Computed values

r²SCAN linear response, Monte Carlo predicts that AgBiCr2O6 [R3, rhombohedral] (transition: Curie) has a linear-response Curie temperature T_C of 372 K. r²SCAN linear response, Monte Carlo predicts that Mn2FeCrO6 [R3] (transition: Curie) has a linear-response Curie temperature T_C of 623 K. r²SCAN linear response, Monte Carlo gives BiO6RuTc [P-31c, trigonal] (transition: Curie) a linear-response Curie temperature T_C of 299 K. r²SCAN linear response, Monte Carlo predicts that Ac2CoCrO6 [R-3, rhombohedral] (transition: Curie) has a linear-response Curie temperature T_C of 147 K. PBE+U linear response, Monte Carlo gives CrO6RuSr2 [R-3, rhombohedral] (transition: Curie) a linear-response Curie temperature T_C of 484 K. PBE+U linear response, Monte Carlo gives Fe3O4 [Imma] (transition: Curie) a linear-response Curie temperature T_C of 640 K. When Fe3O4 (inverse spinel) is measured, the Curie temperature is 585 °C (bulk). r²SCAN linear response, Monte Carlo gives rutile CrO2 [P42/mnm] (transition: Curie) a linear-response Curie temperature T_C of 796 K. When it is measured, the Curie temperature is 392 K. PBE linear response, Monte Carlo predicts that AuMn2NiSb2 [P-4m2, tetragonal] (transition: Curie) has a linear-response Curie temperature T_C of 396 K. r²SCAN linear response, Monte Carlo predicts that double perovskite Ba2MnO6Re (transition: Curie) has a linear-response Curie temperature T_C of 242 K. Experimentally, it has a Curie temperature of 105 K (B-site ordered perovskite). PBE linear response, Monte Carlo predicts that LuMnNi4 [F-43m, cubic] (transition: Curie) has a linear-response Curie temperature T_C of 298 K. r²SCAN linear response, Monte Carlo predicts that CrO6OsSr2 [R-3, rhombohedral] (transition: Curie) has a linear-response Curie temperature T_C of 546 K. Measurements on it find a Curie temperature of 725 K (roughly, by SQUID magnetometry, on a polycrystal). PBE linear response, Monte Carlo predicts that MnNi3N [Pm-3m] (transition: Curie) has a linear-response Curie temperature T_C of 124 K. PBE linear response, Monte Carlo predicts that Co3Fe3Si2 [P-4m2, tetragonal] (transition: Curie) has a linear-response Curie temperature T_C of 1240 K. r²SCAN linear response, Monte Carlo predicts that Mn3NiN [P4/mmm] (transition: Curie) has a linear-response Curie temperature T_C of 1093 K. r²SCAN linear response, Monte Carlo gives F6TcV [R-3, rhombohedral] (transition: Curie) a linear-response Curie temperature T_C of 287 K. r²SCAN linear response, Monte Carlo gives Ac2VTcO6 [R-3] (transition: Curie) a linear-response Curie temperature T_C of 730 K. PBE+U linear response, Monte Carlo gives LiCuFeF6 [P2] (transition: Curie) a linear-response Curie temperature T_C of 87 K. PBE linear response, Monte Carlo predicts that half-Heusler MnNiSb [F-43m, cubic] (transition: Curie) has a linear-response Curie temperature T_C of 1020 K. Experiment gives it a Curie temperature of 730 K (half-Heusler C1b, approximate). r²SCAN linear response, Monte Carlo gives CsFeO2 [Cc, monoclinic] (transition: Curie) a linear-response Curie temperature T_C of 1048 K. r²SCAN linear response, Monte Carlo gives Be2MoN5Si2 [P3m1, trigonal] (transition: Curie) a linear-response Curie temperature T_C of 181 K. r²SCAN linear response, Monte Carlo gives Ca2O6ReTc [P2_1/c, monoclinic] (transition: Curie) a linear-response Curie temperature T_C of 683 K. r²SCAN linear response, Monte Carlo gives ordered W0.5Mo0.5Cl3 [R3, rhombohedral] (transition: Curie) a linear-response Curie temperature T_C of 202 K. r²SCAN linear response, Monte Carlo predicts that FeO5Sr3 [P4/mmm, tetragonal] (transition: Curie) has a linear-response Curie temperature T_C of 472 K. r²SCAN linear response, Monte Carlo predicts that CrFeO3 [R-3, rhombohedral] (transition: Curie) has a linear-response Curie temperature T_C of 509 K. PBE+U linear response, Monte Carlo predicts that A-site-ordered perovskite CaCu3Mn4O12 (transition: Curie) has a linear-response Curie temperature T_C of 152 K. In experiments on CaCu3Mn4O12 (Im-3), the Curie temperature is 355 K (A-site-ordered perovskite). r²SCAN linear response, Monte Carlo predicts that CoPd2 [Immm] (transition: Curie) has a linear-response Curie temperature T_C of 883 K. r²SCAN linear response, Monte Carlo predicts that BiCr2CuO6 [Imm2, orthorhombic] (transition: Curie) has a linear-response Curie temperature T_C of 405 K. r²SCAN linear response, Monte Carlo predicts that CsPdF3 [R-3m] (transition: Curie) has a linear-response Curie temperature T_C of 402 K. PBE linear response, Monte Carlo gives Heusler MnNi2Sn (transition: Curie) a linear-response Curie temperature T_C of 356 K. As measured, it has a Curie temperature of 342 K. r²SCAN+U linear response, Monte Carlo gives LiNi2FeO4 [P2/c] (transition: Curie) a linear-response Curie temperature T_C of 333 K. r²SCAN linear response, Monte Carlo predicts that Cr3Li4MoO8 [R-3m, rhombohedral] (transition: Curie) has a linear-response Curie temperature T_C of 282 K. PBE linear response, Monte Carlo predicts that alpha-MnAs [P63/mmc] (transition: Curie) has a linear-response Curie temperature T_C of 576 K. In experiments on it, the Curie temperature is 45 °C (NiAs type, first-order transition).